Crystal & Space group & Case & Theory & Result & measured \\
\hline
Zr$_3$NbCN$_3$ & Amm2 & - & rMS-RPBEl & density of states N(E) averaged over approximately E$_F$ ± 0.2 eV 0.319 states/eV per atom & - \\
NbAl & Fd-3m & - & GGA-PBEsol & density of states N(E) averaged over approximately E$_F$ ± 0.2 eV 0.841 states/eV per atom; average band velocity magnitude at E$_F$ 3.716 10⁵ m/s & - \\
RuCu$_4$Al$_3$ & P3m1 & - & r²SCAN & density of states N(E) averaged over approximately E$_F$ ± 0.2 eV 0.435 states/eV per atom & - \\
LuAuGe & P6$_3$mc & -1% uniaxial strain along [1-100] & GGA-PBEsol & density of states N(E) averaged over approximately E$_F$ ± 0.2 eV 0.205 states/eV per atom; Drude ħω_p (rms average over x, y and z) 1.681 eV; orientationally averaged ρλ figure of merit 81.87 10⁻¹⁶ Ω m²; total energy per atom referenced to zero strain 0.713 meV per atom; σ$_{uniaxial}$ (tensile > 0) -1.185 GPa & - \\
Sc$_3$Pb & P6$_3$/mmc & - & r²SCAN & density of states N(E) averaged over approximately E$_F$ ± 0.2 eV 1.784 states/eV per atom; polycrystalline shear modulus in the Voigt-Reuss-Hill approximation 31.78 GPa; isotropic Young's modulus in the Voigt–Reuss–Hill (VRH) scheme 82.30 GPa; second-order elastic constant C$_{11}$ 98.45 GPa; second-order elastic constant C$_{12}$ 53.24 GPa; second-order elastic constant C$_{13}$ 46.61 GPa & - \\
TaNb$_3$Ni$_2$ & Amm2 & - & DFT-LDA & density of states N(E) averaged over approximately E$_F$ ± 0.2 eV 0.840 states/eV per atom & - \\
InGa$_3$P$_2$Sb$_2$ & P3m1 & +1.5% biaxial strain in the (0001) plane & GGA-PBEsol & density of states N(E) averaged over approximately E$_F$ ± 0.2 eV 0.050 states/eV per atom; total energy per atom referenced to zero strain 4.741 meV per atom; ⟨σ$_∥$⟩ (tension positive) 1.924 GPa & - \\
Ir3Ga & Cmmm & - & r²SCAN & density of states N(E) averaged over approximately E$_F$ ± 0.2 eV 0.662 states/eV per atom; average band velocity magnitude at E$_F$ 5.264 10⁵ m/s; Drude ħω_p (rms average over x, y and z) 6.825 eV; orientationally averaged ρλ figure of merit 7.379 10⁻¹⁶ Ω m² & - \\
CaYIrRh3 & R3m & +3.6% shear strain between [0001] and [1-100] & HSE & density of states N(E) averaged over approximately E$_F$ ± 0.2 eV 0.576 states/eV per atom; total energy per atom referenced to zero strain 4.039 meV per atom; stress in shear 2.000 GPa & - \\
Ta$_4$Pt & Fmmm & - & GGA-PBEsol & density of states N(E) averaged over approximately E$_F$ ± 0.2 eV 1.056 states/eV per atom; polycrystalline shear modulus in the Voigt-Reuss-Hill approximation 51.75 GPa; isotropic Young's modulus in the Voigt–Reuss–Hill (VRH) scheme 144.2 GPa; Poisson's ratio (Voigt–Reuss–Hill average) 0.393; polycrystalline P-wave velocity 4.056 km s⁻¹; speed of sound (shear waves, polycrystal) 1.702 km s⁻¹ & - \\
TiZrMoSi$_6$ & P2 & - & GGA-PBEsol & density of states N(E) averaged over approximately E$_F$ ± 0.2 eV 0.269 states/eV per atom; polycrystalline shear modulus in the Voigt-Reuss-Hill approximation 131.0 GPa; isotropic Young's modulus in the Voigt–Reuss–Hill (VRH) scheme 311.6 GPa; Poisson's ratio (Voigt–Reuss–Hill average) 0.190; polycrystalline P-wave velocity 8.127 km s⁻¹; speed of sound (shear waves, polycrystal) 5.029 km s⁻¹ & - \\
rutile molybdenum dioxide & P4$_2$/mnm & - & WC & density of states N(E) averaged over approximately E$_F$ ± 0.2 eV 0.435 states/eV per atom; spin polarization P close to the Fermi level 36.58 %; largest atomic spin magnetic moment 1.064 μ_B & - \\
MnNi$_3$Ga$_2$ & P-3m1 & - & GGA-PBEsol & density of states N(E) averaged over approximately E$_F$ ± 0.2 eV 0.591 states/eV per atom; spin polarization P close to the Fermi level -26.20 %; largest atomic spin magnetic moment 3.271 μ_B & - \\
titanium trifluoride & Pm-3m & - & GGA-PBEsol & density of states N(E) averaged over approximately E$_F$ ± 0.2 eV 0.539 states/eV per atom; average band velocity magnitude at E$_F$ 2.654 10⁵ m/s; spin polarization P close to the Fermi level 99.03 %; largest atomic spin magnetic moment 0.771 μ_B & - \\
IrRh$_7$ & Fm-3m & - & HSE03 & density of states N(E) averaged over approximately E$_F$ ± 0.2 eV 0.989 states/eV per atom & - \\
Ti$_3$Zn$_2$Ga & P4/mmm & +1.5% biaxial strain in the (001) plane, other dimensions held & HSE & density of states N(E) averaged over approximately E$_F$ ± 0.2 eV 0.701 states/eV per atom; total energy per atom referenced to zero strain 5.573 meV per atom; ⟨σ$_∥$⟩ (tension positive) 3.604 GPa & - \\
TaZr$_3$ & Pmm2 & - & DFT-LDA & density of states N(E) averaged over approximately E$_F$ ± 0.2 eV 1.141 states/eV per atom; average band velocity magnitude at E$_F$ 3.449 10⁵ m/s & - \\
Ni$_2$Si$_3$ & P6$_3$/mmc & - & MS2 & density of states N(E) averaged over approximately E$_F$ ± 0.2 eV 0.271 states/eV per atom & - \\
C16 Zr2Ni & I4/mcm & - & r²SCAN & density of states N(E) averaged over approximately E$_F$ ± 0.2 eV 0.942 states/eV per atom & - \\
Nb5WSn2 & P-4m2 & - & DFT-LDA & density of states N(E) averaged over approximately E$_F$ ± 0.2 eV 1.091 states/eV per atom & - \\
MgPtP & P-6m2 & - & HSE & density of states N(E) averaged over approximately E$_F$ ± 0.2 eV 0.291 states/eV per atom; average band velocity magnitude at E$_F$ 9.737 10⁵ m/s & - \\
PtNi$_3$ & R-3m & +1.5% shear strain between [1-100] and [0001] & r²SCAN & density of states N(E) averaged over approximately E$_F$ ± 0.2 eV 0.918 states/eV per atom; average band velocity magnitude at E$_F$ 3.723 10⁵ m/s; spin polarization P close to the Fermi level -66.02 %; largest atomic spin magnetic moment 0.898 μ_B; total energy per atom referenced to zero strain 0.800 meV per atom; stress in shear 1.406 GPa & - \\
Pd$_3$Cu$_2$Ge & Cmmm & - & r²SCAN & density of states N(E) averaged over approximately E$_F$ ± 0.2 eV 0.258 states/eV per atom & - \\
Zn$_2$LaInSi & I4mm & on the lattice of Mg2LaInSi & TASK & density of states N(E) averaged over approximately E$_F$ ± 0.2 eV 0.534 states/eV per atom & - \\
Ti3MoCu2 & P-3m1 & - & HISS & density of states N(E) averaged over approximately E$_F$ ± 0.2 eV 0.885 states/eV per atom & - \\
NiCu$_2$In$_4$ & R-3m & +1% biaxial strain in the (0001) plane & AM05 & density of states N(E) averaged over approximately E$_F$ ± 0.2 eV 0.432 states/eV per atom; total energy per atom referenced to zero strain 0.905 meV per atom; ⟨σ$_∥$⟩ (tension positive) 0.912 GPa & - \\
WAl & P4/nmm & - & HSE & density of states N(E) averaged over approximately E$_F$ ± 0.2 eV 0.298 states/eV per atom; average band velocity magnitude at E$_F$ 6.620 10⁵ m/s & - \\
B1 tantalum carbide & - & -0.8% biaxial strain in the (110) plane & optB86b-vdW & density of states N(E) averaged over approximately E$_F$ ± 0.2 eV 0.312 states/eV per atom; average band velocity magnitude at E$_F$ 9.483 10⁵ m/s; Drude ħω_p (rms average over x, y and z) 8.249 eV; orientationally averaged ρλ figure of merit 6.980 10⁻¹⁶ Ω m² & unstrained TaC (Fm-3m): plasma energy = 7.9 eV (fit to optical phase data) \\
TiSnS2Te2 & P3m1 & - & r2SCAN+D3(BJ) & density of states N(E) averaged over approximately E$_F$ ± 0.2 eV 0.236 states/eV per atom & - \\
LiMgPtAs & F-43m & - & rev-vdW-DF2 & density of states N(E) averaged over approximately E$_F$ ± 0.2 eV 0.154 states/eV per atom; average band velocity magnitude at E$_F$ 6.244 10⁵ m/s & - \\
Ta$_3$ZrW$_2$ & P4/mmm & - & vdW-DF3-opt1 & density of states N(E) averaged over approximately E$_F$ ± 0.2 eV 0.973 states/eV per atom & - \\
BaPt$_3$ & R-3m & - & r2SCAN+SOC & density of states N(E) averaged over approximately E$_F$ ± 0.2 eV 0.524 states/eV per atom & - \\